- Sn2Ge3S2Se3 (space group R3m), at 0.5 GPa: PBEsol (remark: without LO-TO splitting) maximum zone-center phonon frequency (no LO-TO splitting) 241 cm-1
- cubic SrCaAuP (space group F-43m): WC hole effective mass (harmonic mean over directions) 0.147 m_e
- rhombohedral GaBP2 (space group R3m), (0001) in-plane biaxial strain of +1%: r2SCAN atomic volume 16.1 Å³/atom
- rutile SnO2 (space group P42/mnm), -1% biaxial strain in the (110) plane: r2SCAN atomic volume 11.9 Å³/atom; vs experimental value: unstrained SnO2 (P42/mnm): volume 11.92 Å³/atom (diffraction)